According to HSE06, AuPd₆Sn (P6̄m2) has a computed band gap of 0.0 eV.
At the r2SCAN level, the Cu₅Ta (110) surface (P4/mmm) (5.7 Å film) shows a work function of 4.4 eV.
At the HSE06 level, the Li₂NaSb (110) surface (Fm3̄m) (21.5 Å film) shows a mean distance to the nearest neighbour of 2.879 Å, a distance between the film's outermost nuclei of 19.50 Å and a shortest distance between two atoms of 2.756 Å.
At the r2SCAN-L level, GeMo₃Si₅ (Imm2) shows a density of states within about 0.2 eV of the Fermi level of 0.081 states/eV per atom.
According to HSE06, the BaClNSr (112̄0) surface (R3m) (15.7 Å film) has a surface energy of 0.6 J/m2.
At the r2SCAN level, 4H hexagonal silver shows a lattice constant a of 2.910 Å, a lattice constant c of 9.445 Å, a density of 10.35 g/cm³, a mean distance to the nearest neighbour of 2.898 Å and a shortest distance between two atoms of 2.898 Å. In the lab, it shows a = 2.886, c = 10 Å (diffraction). In the lab, Ag (cubic close-packed, Fm-3m) shows a density of 10.5 g/cm³.
According to HSE06, BaBr₂H₂O₇ (C2/c) has a computed widest gap near the Fermi level of 6.211 eV and a computed gap between filled and empty levels of 6.211 eV.
At the HSE06 level, AlCu₂Sc₄Zn (R3̄m) (remark: doubtful: it includes the strain energy of another functional's geometry) shows a formation energy of -0.4 eV/atom.